Computed values

With r2SCAN+D4, we obtain for triclinic Li2TeO3 (lithium tellurite) (space group #2) a volume of 13.3 Å^3/atom. As measured, Li2TeO3 (C2/m) has a volume of 27.53 Å³/atom (diffraction).
With PBE0, we obtain for monoclinic LuZnF5 (space group #15) a volume of 14.3 Å^3/atom.
Calculations on cubic Sr2N (strontium subnitride) (space group #227) with optB86b-vdW yield a volume of 27.9 Å^3/atom.
Calculations on rhombohedral Si(BO3)F (space group #146) with r²SCAN yield a volume of 15.6 Å^3/atom.
Calculations on tetragonal BaCu2O2 (space group #141) with r2SCAN+U yield a volume of 16.4 Å^3/atom. When it is measured, the volume is 16.48 Å³/atom (diffraction).
With r²SCAN, we obtain for monoclinic SnAsTe3 (space group #11) a volume of 32.2 Å^3/atom.
Calculations on tetragonal Cd3ZnSn4As8 (space group #81) with rev-vdW-DF2 yield a volume of 28.0 Å^3/atom.
Calculations on Sb2TeO8 (space group P21/c) with r2SCAN+rVV10 yield a volume of 11.3 Å^3/atom.
With r²SCAN, we obtain for YTaB4 (space group Pbam) a volume of 10.9 Å^3/atom.
Calculations on tetragonal Li5Al3B2Te10 (space group #122) with B3LYP yield a volume of 28.4 Å^3/atom.
With r2SCAN+U, we obtain for tetragonal Ni2MnF6 (space group #136) a volume of 11.8 Å^3/atom.
Calculations on orthorhombic BeSi2 (space group #63) with r²SCAN yield a volume of 16.4 Å^3/atom.